Simulation summary

| Formula | Symmetry | Functional | Remark | Result | measured |
|---|---|---|---|---|---|
| Ta2W | I4/mmm | r²SCAN | - | magnetic moment 0.00 μB/atom | - |
| ZnBa₂Si₂O₇ | #15 | r²SCAN+rVV10 | - | static dielectric constant ε0 8.7 | static permittivity 8.09 (polycrystal, microwave measurement at 12.5 GHz) |
| TlKCl₄ | #88 | r²SCAN+rVV10 | - | magnetic moment 0.00 μB/atom | - |
| Na3HTe | P63/mmc | r²SCAN+rVV10 | - | ρ_calc 3.15 g cm⁻³; energy relative to the most stable decomposition products 25 meV per atom; cohesive energy per atom 2.42 eV/atom | - |
| Bi₂PdLa | #129 | r²SCAN | - | ΔHf -0.80 eV/atom | - |
| WNb₃S₈ | #160 | optB86b-vdW | - | atomic volume 18.9 Å^3/atom | - |
| Rb2TiBr6 | Fm-3m | r²SCAN+rVV10 | - | ρ_calc 4.13 g cm⁻³; energy relative to the most stable decomposition products -68 meV per atom; cohesive energy per atom 3.43 eV/atom | - |
| Zr6IrIn2 | P-62m | r²SCAN | the magnetic order is undecided | magnetic moment 0.12 μB/atom | - |
| SnF₃ | #148 | r²SCAN+rVV10 | - | highest Γ-point phonon frequency without LO–TO splitting 559 cm^-1; frequency of the most intense Raman mode in the 120–400 cm⁻¹ range 247 cm^-1; absolute Raman efficiency of the dominant line in the 120–400 cm⁻¹ window 44.1 10⁻⁹ per cm and steradian; total Raman scattering efficiency in the 120–400 cm⁻¹ range (excluding LO modes) 88.8 10⁻⁹ per cm and steradian; fraction of the full spectrum's integrated Raman intensity due to the strongest line from 120 to 400 cm⁻¹ 7 % | - |
| AgYS₂ | #227 | r²SCAN | - | magnetic moment 0.00 μB/atom | - |
| Rh₂NaKO₄ | #10 | r²SCAN | - | ρ_calc 5.83 g cm⁻³; energy relative to the most stable decomposition products 33 meV per atom; cohesive energy per atom 4.30 eV/atom | - |
| Ba₂PbB₂O₆ | #12 | r²SCAN | - | highest hole effective mass in any crystal direction 17.07 mₑ; splitting between the top two valence bands at the VBM 1.19 eV; smallest splitting between the lowest and next conduction bands near the conduction band minimum 0.93 eV; closest approach in energy of the top valence band to the next lower band around the VBM 1.01 eV | - |